First-principles data

According to PBE+U, orthorhombic CdMn₃O₆ [#65] has a formation energy of -1.76 eV per atom.
At the RPBE level, monoclinic ordered Ti₀.₅Zr₀.₅O₂ [#7] (remark: doubtful: it includes the strain energy of another functional's geometry) shows a formation energy of -3.01 eV per atom. As measured, ZrTiO4 (alloy, Pbcn) has a formation enthalpy of -2024 kJ/mol (298 K, oxide-melt solution calorimetry).